Calculated properties

According to r2SCAN, Fe₄Co₅Ni (P4/mmm, #123) (-3% axial strain in the [100] direction) has a volume per atom of 11 Å3/atom. According to r2SCAN, Ga₅AlSb₆ (P3m1, #156) (external pressure of 3 GPa) has a volume per atom of 28 Å3/atom. According to optB88-vdW, chalcopyrite ZnGeP₂ (I4̄2d, #122) (+1.5% axial strain in the [001] direction) has a volume per atom of 21 Å3/atom. Measurements on unstrained ZnGeP2 (I-42d) find a volume of 20.05 Å³/atom (diffraction). According to PET-OMAD-S (machine-learned potential), Y5Bi3 (P63/mcm) has a volume per atom of 28 Å3/atom. Measurements on Y5Bi3 (Pnma) find a volume of 28.87 Å³/atom (diffraction). According to PBEsol, Pd2NiGe2Si (P-4m2) (-2.4% biaxial strain in the (001) plane) has a volume per atom of 14 Å3/atom. At the PBEsol level, α-Zr (external pressure of 4 GPa) shows a volume per atom of 22 Å3/atom. In experiments on Zr (P63/mmc) at ambient pressure, the volume is 23.28 Å³/atom (diffraction). According to PBEsol, RuNi2Si6 (I4/mmm) has a volume per atom of 14 Å3/atom. According to PBE+D3(BJ), SnGeSSe₃ (P3m1, #156) has a volume per atom of 23 Å3/atom. At the SevenNet-0 (machine-learned potential) level, GeZnTe2 (R-3m) shows a volume per atom of 26 Å3/atom. At the PBE+D3(BJ) level, orthorhombic tridymite (SiO2) (C2221) (+2% biaxial strain in the (001) plane) shows a volume per atom of 14 Å3/atom. In the lab, unstrained SiO2 (C2221) shows a volume of 15.08 Å³/atom (diffraction). According to LDA, PbSnO₂ (P4mm, #99) (+3.6% (001) biaxial strain) has a volume per atom of 18 Å3/atom. According to PBEsol, Mn2FePtNi12 (Pmmm) (-2% biaxial strain in the (010) plane) has a volume per atom of 11 Å3/atom. At the PBEsol level, ZrNb₃Si₄ (Pmmm, #47) shows a volume per atom of 16 Å3/atom. According to SevenNet-0 (machine-learned potential), Ga3AlS6 (Cm) has a volume per atom of 20 Å3/atom. At the PET-MAD-S 1.6 (machine-learned potential) level, Al5P4As (I-4) (+2.4% uniaxial strain along [001]) shows a volume per atom of 21 Å3/atom. According to SevenNet-l3i5 (machine-learned potential), K2CuF4 (C2/m) has a volume per atom of 16 Å3/atom. In the lab, K2CuF4 (I4/mmm) shows a volume of 15.64 Å³/atom (diffraction). According to PBEsol, rhombohedral CsGeBr₃ (R3m, #160) has a volume per atom of 33 Å3/atom. At the PBE+D3(BJ) level, VAsCl (Amm2, #38) (-3% (100) biaxial strain) shows a volume per atom of 17 Å3/atom. At the PBE level, Ru₃Rh₂NiAl₆ (Immm, #71) shows a volume per atom of 13 Å3/atom. According to vdW-DF-C09, Bi₃Cu₃Sn₂ (Pmm2, #25) (remark: doubtful: it relaxed to a cell whose proportions differ from the given one's by over 8%) has a volume per atom of 23 Å3/atom. According to LDA, W₃MoS₆Se₂ (Imm2, #44) has a volume per atom of 18 Å3/atom. At the revPBE level, FeSe (P6₃/mmc, #194) (treated as non-magnetic) shows a volume per atom of 15 Å3/atom. Experimentally, FeSe (P63/mmc) has a volume of 17.06 Å³/atom (diffraction). At the PET-OMat-S (machine-learned potential) level, Na₂O (Fm3̄m, #225) (+1.6% (110) biaxial strain) shows a volume per atom of 15 Å3/atom. In experiments on unstrained Na2O (Fm-3m), the volume is 14.25 Å³/atom (diffraction). At the r2SCAN level, BaAl₂ (P4/nmm, #129) shows a volume per atom of 29 Å3/atom.